Simulation summary

With DFT-PBE, we obtain for NbZrBa₂O₆ [P4/mmm] (on the lattice of Sr2ZrNbO6) a density of states within about 0.2 eV of the Fermi level of 0.219 states/eV per atom.
With DFT-PBEsol, we obtain for GaAgPtMg [F4̄3m] (at 8 GPa) a density of states within about 0.2 eV of the Fermi level of 0.295 states/eV per atom and a mean Fermi velocity of 10.87 10⁵ m/s.
With DFT-PBEsol, we obtain for ordered Rb₀.₅Li₀.₅Se [P6₃/mmc] a formation energy of -0.72 eV per atom.
Calculations on ZnSiN₂ (zinc silicon nitride) [R3m] (-1.6% biaxial strain in the (0001) plane) with DFT-PBE yield a lowest optical phonon at the zone centre (negative if imaginary) of 161.6 cm⁻¹.
Calculations on Zn₃Cd₃Se₂Te₄ [P3m1] (+3% uniaxial strain along [1-100]) with HSE06@PBE yield a calculated smallest direct gap of 0.770 eV.
With DFT-r2SCAN, we obtain for a 2D slab of ZrSSe a formation energy of -1.68 eV per atom.
Calculations on alpha-zirconium [P6₃/mmc] with DFT-PBEsol yield a density of states within about 0.2 eV of the Fermi level of 1.133 states/eV per atom and a mean Fermi velocity of 3.249 10⁵ m/s.
Calculations on B₆N₃AsP₂ [Cm] (+1% biaxial strain in the (001) plane) with DFT (LDA) yield a calculated band gap of 0.00 eV.
Calculations on α-titanium [P6₃/mmc] with DFT-PBEsol (remark: without LO-TO splitting) yield a highest zone-center phonon frequency of 193 cm⁻¹.
Calculations on a 2D slab of ordered Hg₀.₅Zn₀.₅Br₂ with DFT-HSE06 yield a calculated smallest direct gap of 3.187 eV.
When SbF3 (Ama2) is measured, the volume is 16.76 Å³/atom (diffraction). Calculations on SbF3 [Fm-3m] with DFT-PBEsol yield a volume of 10.9 Å³ per atom.
With HSE06@PBE, we obtain for ordered CdS₀.₆₂₅Se₀.₃₇₅ [P3m1] a calculated smallest direct gap of 1.516 eV.